Within GGA-PBEsol, rock-salt YSb (in the YBi lattice) is found to have a ν_VRH of 0.236, an aggregate compressional wave velocity VP of 4.069 km s⁻¹, a polycrystalline transverse sound velocity of 2.392 km s⁻¹ and a Debye temperature from elastic constants of 253.1 K. Experimentally, ScAlO3 (perovskite, Pnma) has a longitudinal speed of sound of 10.08 km/s (isotropic aggregate) and a transverse speed of sound of 5.72 km/s (isotropic aggregate value). Within SevenNet-l3i5 (machine-learned potential), ScAlO3 in R3c is found to have a C44 of 95.62 GPa, a ν_VRH of 0.279, an aggregate compressional wave velocity VP of 8.885 km s⁻¹, a polycrystalline transverse sound velocity of 4.921 km s⁻¹ and a Debye temperature from elastic constants of 756.3 K. LiLaTi2O6 in I-42m was studied in GGA-PBEsol, where its density equals 5.032 g/cm^3, its average nearest-neighbor distance equals 2.038 Å, its a-axis lattice constant equals 5.363 Å, its cell length c equals 7.747 Å and its ⟨d⟩ from the Li site to its 12 NNs equals 2.710 Å. Within r2SCAN meta-GGA, NaCl-type YSe (biaxially strained by +2.4% in the (001) plane) is found to have a N(E) within ~0.2 eV of EF of 0.510 states/eV per atom, an average Fermi velocity of 8.147 10⁵ m/s, an E_strained − E_unstrained of 16.73 meV per atom and an average of the two in-plane principal stresses (tension taken as positive) of 4.515 GPa. Within GGA-PBEsol, AgInSn in Cm, No. 8 (in the CuInSn lattice) is found to have an average nearest-neighbor distance of 2.751 Å and a ⟨d⟩ from the Ag site to its 6 NNs of 2.758 Å. Fe3NiB2 in Fmm2, No. 42 (shear strain of +1.12% between the [001] and [100] directions) was studied in PET-OMat-S (machine-learned potential), where its E_strained − E_unstrained equals 0.388 meV per atom and its shear component of the stress tensor equals 1.287 GPa. Within DFT-LDA, BaTiO2S in P4/mmm, No. 123 (P = 10 GPa) is found to have an average volume per atom of 15 Å³ per atom. Within r2SCAN meta-GGA, W2MoO9 in P-3m1 (remark: doubtful) is found to have a CBM effective mass of 0.24 m_e. ordered Ta0.5Nb0.5N in Pm, No. 6 (uniaxially strained by +2% along [100], zero transverse strain) was studied in GGA-PBEsol, where its calculated band-gap energy equals 0.0 eV. B4SbAs3 in P-43m was studied in PBE+D3, where its bulk modulus B equals 119 GPa. Within GFN1-xTB (tight binding), AlB5N3P3 in Cm, No. 8 is found to have a calculated smallest direct gap of 1.270 eV. Experiment gives unstrained Sn2OF2 (C2/m) a volume of 18.87 Å³/atom (diffraction). Within rev-vdW-DF2, Sn2OF2 in C2/m, No. 12 (biaxially strained by +0.8% in the (100) plane) (remark: doubtful: the cell may not be fully relaxed) is found to have an average volume per atom of 19 Å³ per atom. TiNbGe4 in F222, No. 22 (P = 10 GPa) was studied in DFT-LDA, where its N(E) within ~0.2 eV of EF equals 0.304 states/eV per atom. ordered CsAg2Cl2I0.5Br0.5 in Pm, No. 6 (uniaxial [001] strain of -0.8%) was studied in GGA-PBEsol, where its E_strained − E_unstrained equals 0.031 meV per atom and its stress along the uniaxial loading direction (positive for tension) equals -0.035 GPa. Ge8SSe4Te3 in Pm (+4.5% uniaxial strain along [010], other dimensions held) was studied in DFT-LDA, where its directional harmonic mean hole mass ⟨1/mh*⟩⁻¹ equals 0.463 m_e. Mg2C2O3Se3 in C2, No. 5 was studied in PBE0@PBE, where its calculated smallest direct gap equals 4.269 eV. As measured, unstrained SiO2 (P3221) has a volume of 12.54 Å³/atom (diffraction). SiO2 in Ima2, No. 46 (uniaxial [100] strain of -1%) was studied in GGA-PBEsol, where its average volume per atom equals 18 Å³ per atom. When unstrained BaZrO3 (Pm-3m) is measured, the volume is 14.73 Å³/atom (diffraction). cubic BaZrO3 in Pm-3m (+2% biaxial strain in the (111) plane) was studied in GGA-PBE, where its average volume per atom equals 15 Å³ per atom. Within MACE-MPA-0 (machine-learned potential), ZrNiSi4 in R-3m, No. 166 is found to have a lowest optical phonon frequency at Γ (imaginary shown as negative) of 103.6 cm⁻¹. Within GGA-PBE, Hf2GeSiO8 in I-4m2 is found to have a density of 7.100 g/cm^3, an average nearest-neighbor distance of 1.772 Å, an a-axis lattice constant of 6.674 Å, a cell length c of 6.150 Å and a ⟨d⟩ from the Ge site to its 4 NNs of 1.753 Å. Within HSE06@PBE, PbCd2S3 in Cc, No. 9 (uniaxial [010] strain of -2.4%) is found to have a calculated smallest direct gap of 2.750 eV. When SnTe (Fm-3m) is measured, the shear modulus is 19.7 GPa (ultrasonic pulse echo), the Young's modulus is 51.2 GPa (ultrasonic pulse echo), the C11 is 112.5 GPa (298 K), the C12 is 7.5 GPa (298 K), the C44 is 11.72 GPa (298 K) and the Poisson's ratio is 0.3 (ultrasonic pulse echo). Within SCAN, rock-salt SnTe is found to have a VRH shear modulus G of 28.62 GPa, a Young's modulus (Voigt–Reuss–Hill average) of 70.37 GPa, a C11 of 125.8 GPa, a C12 of 2.10 GPa, a C44 of 16.09 GPa and a ν_VRH of 0.229. Within GGA-PBE, CaCN2 in R-3m (+1.5% shear strain between [0001] and [1-100]) is found to have a CBM effective mass of 0.62 m_e. cation-ordered wurtzite Zn3WN4 (biaxially strained by -3.6% in the (100) plane) was studied in GGA-PBEsol, where its average volume per atom equals 12 Å³ per atom. Within rVV10, ScGe2SbTe5 in P3m1, No. 156 (shear strain of +4.5% between the [1-100] and [0001] directions) is found to have an average nearest-neighbor distance of 2.936 Å, a minimum first-shell coordination distance d_min of Sb of 2.976 Å and a largest Sb–ligand distance in the first coordination shell of 3.336 Å. Pt2CuAl6 in I4/mmm, No. 139 was studied in EAM (force field) (remark: without LO-TO splitting), where its highest phonon wavenumber at q = 0 (without LO–TO splitting) equals 291 cm⁻¹. Within GGA-PBE, Ni2AgSn in Fm-3m, No. 225 is found to have a DOS at the Fermi level of 0.584 states/eV per atom, an average Fermi velocity of 6.059 10⁵ m/s, a VRH shear modulus G of 30.07 GPa, a Young's modulus (Voigt–Reuss–Hill average) of 83.95 GPa, a C11 of 144.6 GPa and a C12 of 129.4 GPa. ordered Hg0.875Zn0.125Se0.375Te0.625 in R3m, No. 160 (biaxially strained by +2.25% in the (0001) plane) was studied in PET-OMAD-S (machine-learned potential), where its E_strained − E_unstrained equals 7.262 meV per atom and its average of the two in-plane principal stresses (tension taken as positive) equals 1.616 GPa. Within AM05, BiTaS4 in Cmmm is found to have an average volume per atom of 24 Å³ per atom. clinoenstatite-type MgGeO3 (P = 3 GPa) was studied in PBEsol+D3(BJ), where its CBM effective mass equals 0.34 m_e. Ni3CuSn2 in P-6m2 was studied in DFT-LDA, where its formation energy per atom equals 0.0 eV per atom. Pb4CdSnTe6 in P-3m1 was studied in GGA-PBE (remark: doubtful), where its CBM effective mass equals 0.13 m_e.